DFT (LDA) run on HfWCN(11-20) surface in P3m1, film thickness 8.9 Å finished: near-Fermi-level density of states (DOS, window half-width ≈ 0.2 eV) = 0.555 states/eV per atom
DFT-PBEsol run on SnSe2, neutral V_Sn center in a sheet, biaxial strain ε∥ = +1.5%, cell size 36 atoms finished: valence band maximum below the vacuum level = 5.65 eV
SevenNet-0 (machine-learned potential) run on RuRhAl2 in P4/mmm finished: elastic modulus C44 = 74.49 GPa, isotropic Poisson ratio (VRH) = 0.359
DFT (LDA) run on ScBSe3 in I-4m2 finished: bulk elastic modulus = 90 GPa
DFT-PBE run on Zr2Ti2Te5Se3, 2D form finished: ΔE_mix vs. isostructural 2D ZrTiSe4 and 2D ZrTiTe4 = 4.092 meV per atom
SevenNet-0 (machine-learned potential) run on HfMn2 in P63/mmc finished: average volume per atom = 14.1 Å^3/atom; vs experiment: volume 14.79 Å³/atom (diffraction)
DFT-PBE run on YLuN2(1 1 0) surface in P4/mmm, film thickness 9.5 Å finished: valence band maximum below the vacuum level = 3.10 eV
DFT-PBE run on Ta2NbN3 in P-6 (remark: doubtful) finished: near-Fermi-level density of states (DOS, window half-width ≈ 0.4 eV) = 0.124 states/eV per atom
rev-vdW-DF2 run on SrGa4 in I4/mmm finished: near-Fermi-level density of states (DOS, window half-width ≈ 0.4 eV) = 0.261 states/eV per atom
GW (G0W0 from PBE) run on InGa2AlP2As2 in Pm finished: theoretical band gap = 1.28 eV
DFT-PBEsol run on MnP-type PtSi, neutral V_Pt center, supercell size: 32 atoms, chemical potential limit: Si-rich (remark: doubtful: it includes the strain energy of another functional's geometry) finished: energy of formation = 0.59 eV
DFT-PBEsol run on HfTiO4(0 0 1) surface in P21, film thickness 15.1 Å finished: valence band maximum below the vacuum level = 4.43 eV
DFT-PBE run on AlNbO4 in Cmmm finished: cell length a = 6.434 Å, b = 6.592 Å, length of lattice vector c = 2.994 Å, ρ = 4.809 g/cm³, nearest-neighbor distance averaged over all atoms = 1.962 Å, shortest interatomic distance d_min = 1.943 Å
DFT-PBEsol run on Cr3Ga in Pm-3n finished: cell length a = 4.534 Å, ρ = 8.043 g/cm³, nearest-neighbor distance averaged over all atoms = 2.334 Å, Cr–neighbour distance averaged over the 14 closest atoms = 2.635 Å; vs experiment: a = 4.652 Å (diffraction)
HSE06@PBE run on SnCdSSe in R3m, 2D form, 2-layer-thick film (remark: doubtful) finished: electron affinity χ = 4.46 eV
DFT-r2SCAN run on CdI2-type HfSe2, 2D form, 5-layer-thick film finished: electron affinity χ = 5.10 eV
DFT-PBEsol run on PdP2 in C2/c finished: theoretical band gap = 0.20 eV; vs experiment: band gap 0.65 eV
DFT-PBEsol run on PtNiGeSi in P21/m, (010) surface, 5.3 Å film finished: γ_surf = 1.70 J/m2
r²SCAN+rVV10 run on 3R graphite (C), 2D form, 1L (remark: doubtful) finished: E_vac − EF = 4.28 eV; vs experiment: C (graphene monolayer, P63/mmc): work function 4.4 eV (monolayer, UPS)
HSE06@PBE run on SnSi2 in Imm2, (010) surface, 12.4 Å film, hydrogen-capped finished: theoretical band gap = 1.17 eV
DFT-PBEsol run on HfTiSi4 in C2/m, Al_Si center (next to 3 Hf, 4 Si and 1 Ti), with 6.25% aluminum finished: near-Fermi-level density of states (DOS, window half-width ≈ 0.4 eV) = 0.258 states/eV per atom
DFT-PBE run on HfZrO4 in P21/m finished: cell length a = 6.379 Å, b = 3.613 Å, length of lattice vector c = 6.383 Å, ρ = 8.075 g/cm³, nearest-neighbor distance averaged over all atoms = 2.075 Å, conventional unit cell angle β = 111.1 deg
rVV10 run on SnSSe in P-6m2 finished: theoretical band gap = 0.00 eV; vs experiment: SnSSe (alloy, P-3m1): band gap 1.59 eV (nanostructure, diffuse reflectance)
DFT-PBEsol run on GaAl5N6 in R3 finished: theoretical largest gap near EF = 3.515 eV, theoretical E_LUMO − E_HOMO = 3.515 eV